{"compound": "VWNb₂O₈", "space_group": "P2/m, no. 10", "method": "DFT (PBEsol)", "remark": "doubtful: the cell's symmetry or starting geometry may have kept it from a lower structure", "density of states within about 0.4 eV of the Fermi level [states/eV per atom]": 0.482, "spin polarisation near the Fermi level [%]": 26.39, "largest spin moment on one atom [μB]": 1.289}
{"compound": "NbTaC₂", "space_group": "Pmma, no. 51", "system": "Pb incorporated on the Nb sublattice, on 1 of 8 sublattice sites", "method": "DFT (PBEsol)", "lattice constant a [Å]": 5.358, "lattice constant b [Å]": 3.104, "lattice constant c [Å]": 5.380, "mean distance from the doped site to its 6 nearest neighbours [Å]": 2.341, "change in volume per atom [%]": 2.122}
{"compound": "InCuGe₂O₆", "space_group": "R3, no. 146", "method": "SCAN", "density of states within about 0.4 eV of the Fermi level [states/eV per atom]": 0.073}
{"compound": "CuYAs₂", "space_group": "P4/nmm, no. 129", "system": "neutral vacancy on the Y sublattice, supercell of 32 atoms", "method": "DFT (r2SCAN)", "mean outward shift of the defect site's first shell of neighbours [Å]": -0.028, "largest shift of a host atom [Å]": 0.163}
{"compound": "YAl3Ga2N6", "space_group": "Pmm2", "method": "DFT (PBE)", "calculated band gap [eV]": 0.39}
{"compound": "SnGeO₄", "space_group": "P4̄2₁m, no. 113", "system": "neutral vacancy on the Ge sublattice, supercell of 24 atoms", "method": "DFT (PBEsol)", "mean outward shift of the defect site's first shell of neighbours [Å]": 0.091, "largest shift of a host atom [Å]": 0.124}
{"compound": "CrMo₃N₄(101̄0)", "space_group": "P3̄m1, no. 164", "system": "4.9 Å slab", "method": "DFT (PBEsol)", "remark": "doubtful", "mean distance to the nearest neighbour [Å]": 2.028, "distance between the film's outermost nuclei [Å]": 4.111, "shortest distance between two atoms [Å]": 1.909}
{"compound": "diantimony tritelluride (Sb₂Te₃)", "space_group": "R3̄m, no. 166", "system": "nanosheet, number of layers: 2", "method": "WC", "calculated band gap [eV]": 0.38, "measured": "bulk Sb2Te3 (rhombohedral, R-3m): band gap = 0.3 eV"}
{"compound": "SiTe2", "space_group": "I-42d", "method": "PET-MAD-S 1.6 (machine-learned potential)", "volume [Å³ per atom]": 34.0}
{"compound": "SnMn₆MgGe₅", "space_group": "P6̄m2, no. 187", "method": "PET-OMat-S (machine-learned potential)", "volume [Å³ per atom]": 14.8}
{"compound": "TiZr₃S₅Se₃", "space_group": "P3m1, no. 156", "system": "Cl incorporated on the S sublattice (site 5 of 5), Cl doping level: 6.67%", "method": "DFT (PBEsol)", "remark": "doubtful", "net spin moment of the cell [μB]": 0.958, "largest spin moment on one atom [μB]": 0.308}
{"compound": "Mg₂SrAs₂", "space_group": "P3̄m1, no. 164", "system": "neutral Sr interstitial, biaxially strained by -3% in the (0001) plane (ordered-cell indices), supercell of 30 atoms, chemical potentials of the pure elements", "method": "PET-OMat-S+D3(BJ) (machine-learned potential)", "formation energy [eV]": 2.32}
{"compound": "HfWO4", "space_group": "P21", "system": "(001) surface, 15.6 Å film", "method": "DFT (PBE)", "surface energy [J/m²]": 2.03}
{"compound": "chalcopyrite MgSiN2", "space_group": "I-42d", "system": "neutral N interstitial, 32-atom cell, from the pure elements", "method": "DFT (LDA)", "remark": "doubtful: it includes the strain energy of another functional's geometry", "formation energy [eV]": 3.75}
{"compound": "Al3P2As", "space_group": "C222", "method": "DFT (PBEsol)", "formation energy [eV per atom]": -0.52}
{"compound": "KLaTe2", "space_group": "R-3m", "system": "neutral K interstitial, 28-atom cell, from the pure elements", "method": "SevenNet-0 (machine-learned potential)", "formation energy [eV]": 0.08}
{"compound": "Ca₂SrF₆", "system": "(110)-oriented film, approximately 10 Å thick, {111} in cubic notation, with bromine replacing the outermost fluorine", "method": "DFT (PBE)", "calculated band gap [eV]": 4.29}
{"compound": "GaAl₃N₄", "space_group": "Pm3̄m, no. 221", "system": "neutral vacancy on the Al sublattice, supercell of 32 atoms", "method": "DFT (LDA)", "remark": "doubtful: the moment doesn't fit the electron count, so bands are partly filled on this k-mesh", "calculated widest gap near the Fermi level [eV]": 1.630, "calculated gap between filled and empty levels [eV]": 0.000, "measured": "GaAl3N4 (alloy, P63mc): band gap = 5.2 eV (film, doped, 295 K, photoluminescence)"}
{"compound": "YCo3Ni2", "space_group": "Cmmm", "method": "DFT (PBE)", "remark": "doubtful: it includes the strain energy of another functional's geometry", "energy of mixing from YNi5 and YCo5 in the P6/mmm structure [meV/atom]": 29.80}
{"compound": "B1 scandium(III) nitride(001)", "system": "4.5 Å slab", "method": "DFT (PBE)", "electron affinity [eV]": 2.85}
{"compound": "MoSeTe", "space_group": "P6₃mc, no. 186", "system": "nanosheet, number of layers: 2", "method": "DFT (PBE)", "remark": "doubtful", "electron affinity [eV]": 4.73}
{"compound": "VSSe", "space_group": "P3m1", "method": "PBE+D3(BJ)", "lattice constant a [Å]": 3.212, "lattice constant c [Å]": 23.92}
{"compound": "TiRu₂Nb(110)", "space_group": "Fm3̄m, no. 225", "system": "8.7 Å slab", "method": "DFT (PBEsol)", "work function [eV]": 4.54}
{"compound": "SnZrSe₄", "space_group": "P2/m, no. 10", "system": "nanosheet, number of layers: 2", "method": "DFT (LDA)", "work function [eV]": 6.14}